{"formula": "Hf2TiSnS8", "case": "sheet, +0.8% biaxial strain in its plane", "xc": "HSE06", "computed energy band gap [eV]": 1.42}
{"formula": "germanium monosulfide", "sg": "R3m", "case": "under uniaxial strain of +2% in the [0001] direction, other dimensions fixed", "xc": "MACE-MPA-0 (machine-learned potential)", "energy relative to the unstrained structure [meV atom⁻¹]": 1.091, "uniaxial normal stress (compression negative) [GPa]": 0.841}
{"formula": "CdZnSe2", "sg": "P-4m2", "case": "(001) in-plane biaxial strain of +3%", "xc": "r2SCAN", "a [Å]": 4.271, "lattice parameter c [Å]": 5.735, "mass per unit volume [g cm⁻³]": 5.330, "mean nearest-neighbor separation [Å]": 2.535, "minimum distance from Zn to its nearest neighbors [Å]": 2.496, "distance from zinc to the furthest atom in its first coordination sphere [Å]": 2.496}
{"formula": "tungsten", "xc": "PBE", "D(E) averaged from about 0.2 eV below to about 0.2 eV above EF [states/eV per atom]": 0.447, "mean Fermi velocity ⟨vF⟩ [10⁵ m/s]": 8.242, "shear modulus (VRH average) [GPa]": 148.6, "Young's modulus (Voigt–Reuss–Hill average) [GPa]": 384.1, "c11 [GPa]": 518.5, "c12 [GPa]": 203.5, "measured": "shear modulus = 160.6 GPa (bcc), Young's modulus = 400 GPa (wire), C11 = 523.27 GPa (bcc, single crystal, 300 K, adiabatic), C12 = 204.37 GPa (cubic, single crystal, 297 K)"}
{"formula": "TaVS2Se2", "sg": "P3m1", "xc": "PBE+D3(BJ)", "enthalpy of formation [eV/atom]": -0.91}
{"formula": "Al3B5As8", "sg": "P3m1", "xc": "PBE+D3(BJ)", "cell volume per atom [Å³ per atom]": 16.4}
{"formula": "zinc-blende boron phosphide", "xc": "PBEsol", "remark": "without LO-TO splitting", "highest Γ-point phonon frequency [cm⁻¹]": 811, "measured": "highest zone-centre phonon = 794 cm⁻¹ (zinc blende, 300 K, Raman scattering)"}
{"formula": "ErNbS4", "sg": "I-4m2", "xc": "PBE", "cell volume per atom [Å³ per atom]": 24.9}
{"formula": "InAlPAs", "sg": "Pmm2", "case": "under uniaxial strain of +1% in the [001] direction, other dimensions fixed", "xc": "PBE", "computed energy band gap [eV]": 1.01}
{"formula": "B1 hafnium carbide", "case": "(110) in-plane biaxial strain of -0.5%", "xc": "PBEsol", "mass per unit volume [g cm⁻³]": 13.05, "mean nearest-neighbor separation [Å]": 2.291, "minimum distance from C to its nearest neighbors [Å]": 2.291, "distance from carbon to the furthest atom in its first coordination sphere [Å]": 2.300, "lattice strain perpendicular to the (110) planes [%]": 0.272, "measured": "unstrained HfC (fcc, Fm-3m): density = 12.3 g/cm³"}
{"formula": "Fe2Co3Au3", "sg": "P-4m2", "case": "on the lattice of Fe2Co3Cu3", "xc": "PBEsol", "magnetization M [μB per atom]": 1.23}
{"formula": "RbCdSb", "sg": "P4/nmm", "case": "ε_biax = +2.4% in the (001) plane, all other strains zero", "xc": "r2SCAN", "mean nearest-neighbor separation [Å]": 3.267, "minimum distance from Cd to its nearest neighbors [Å]": 3.014, "distance from cadmium to the furthest atom in its first coordination sphere [Å]": 3.014}
{"formula": "Ge8SiC", "sg": "Imm2", "case": "applied [100]–[010] shear of +3.38%", "xc": "r2SCAN+rVV10", "energy relative to the unstrained structure [meV atom⁻¹]": 3.287, "τ [GPa]": 1.553}
{"formula": "GaAlPBi", "sg": "Pmm2", "xc": "r2SCAN+rVV10", "shear modulus (VRH average) [GPa]": 35.35, "Young's modulus (Voigt–Reuss–Hill average) [GPa]": 89.43, "νH": 0.265, "speed of sound (longitudinal, polycrystalline) [km s⁻¹]": 4.479, "transverse sound velocity vt of the polycrystalline aggregate [km s⁻¹]": 2.533, "Debye temperature from elastic wave velocities [K]": 285.4}
{"formula": "copper zinc germanium selenide", "sg": "I-4", "xc": "PET-OMat-S+D3(BJ) (machine-learned potential)", "bulk elastic modulus [GPa]": 66}
{"formula": "silicon carbide", "sg": "R-3m", "xc": "PBEsol", "bulk elastic modulus [GPa]": 199, "measured": "SiC (β (cubic), F-43m): bulk modulus = 224 GPa"}
{"formula": "ZnCdSeTe", "sg": "P3m1", "xc": "PET-MAD-S 1.6 (machine-learned potential)", "bulk elastic modulus [GPa]": 47}
{"formula": "Ag3Sb", "sg": "P-6m2", "case": "(0001) in-plane biaxial strain of +1%", "xc": "PBEsol", "cell volume per atom [Å³ per atom]": 19.4, "measured": "unstrained Ag3Sb (Pmm2): volume = 18.69 Å³/atom (diffraction)"}
{"formula": "Pt2Al3", "sg": "P-3m1", "xc": "LDA", "D(E) averaged from about 0.2 eV below to about 0.2 eV above EF [states/eV per atom]": 0.173}
{"formula": "GeSiO4", "sg": "F-43m", "xc": "LDA", "remark": "doubtful", "directional harmonic mean hole mass ⟨1/mh*⟩⁻¹ [mₑ]": 1.534}
{"formula": "Sr2HfNbO6", "sg": "P4/mmm", "xc": "MACE-MPA-0 (machine-learned potential)", "shear modulus (VRH average) [GPa]": 82.76, "Young's modulus (Voigt–Reuss–Hill average) [GPa]": 212.2, "c11 [GPa]": 330.8, "c12 [GPa]": 74.92, "c13 [GPa]": 82.31, "c33 [GPa]": 318.2}
{"formula": "cubic sodium tantalate", "sg": "Pm-3m", "case": "(001) in-plane biaxial strain of +2%", "xc": "LDA", "mass per unit volume [g cm⁻³]": 6.689, "mean nearest-neighbor separation [Å]": 2.140, "minimum distance from Na to its nearest neighbors [Å]": 2.795, "distance from sodium to the furthest atom in its first coordination sphere [Å]": 2.831, "lattice strain perpendicular to the (001) planes [%]": -0.572, "measured": "unstrained NaTaO3 (perovskite type, Pnma): density = 7.119 g/cm³ (X-ray cell volume)"}
{"formula": "HgCd2SeTe2", "sg": "P3m1", "xc": "HSE06", "computed minimum vertical band gap [eV]": 0.249}
{"formula": "TaNbO5", "sg": "P2/m", "case": "(001) in-plane biaxial strain of +1.2%", "xc": "HSE06@PBE", "computed minimum vertical band gap [eV]": 4.554}
{"formula": "chromium sulfide bromide", "case": "2D slab, -2.4% in-plane uniaxial strain perpendicular to the shortest lattice vector", "xc": "r2SCAN", "electron affinity χ [eV]": 5.41}
{"formula": "AsSbSe2Te", "sg": "P2/m", "xc": "LDA", "cell volume per atom [Å³ per atom]": 26.0}
{"formula": "Al7P3As2Sb2", "sg": "R3m", "xc": "SevenNet-0 (machine-learned potential)", "c44 [GPa]": 19.29, "νH": 0.330, "calculated Vickers hardness (empirical relation) [GPa]": 3.846, "speed of sound (longitudinal, polycrystalline) [km s⁻¹]": 5.465, "transverse sound velocity vt of the polycrystalline aggregate [km s⁻¹]": 2.755, "Debye temperature from elastic wave velocities [K]": 319.4}
{"formula": "tin monoxide", "case": "2D slab", "xc": "PBE", "remark": "doubtful", "directional harmonic mean hole mass ⟨1/mh*⟩⁻¹ [mₑ]": 1.414}
{"formula": "SiGe", "sg": "Cm", "case": "applied [001]–[010] shear of +1.5%", "xc": "GFN1-xTB (tight binding)", "energy relative to the unstrained structure [meV atom⁻¹]": 0.473, "τ [GPa]": 0.437}
{"formula": "Cd5Ga3", "sg": "Pmmm", "case": "(010) in-plane biaxial strain of +1%", "xc": "PBEsol", "computed energy band gap [eV]": 0.00}
{"formula": "GeSi5", "sg": "P3m1", "case": "at 3 gigapascals", "xc": "GFN1-xTB (tight binding)", "minimum optical phonon frequency ω_min at the Γ point (imaginary modes negative) [cm⁻¹]": 68.39}
{"formula": "PbSi2", "sg": "P3m1", "case": "on the lattice of SnSi2", "xc": "PBEsol", "D(E) averaged from about 0.2 eV below to about 0.2 eV above EF [states/eV per atom]": 0.109}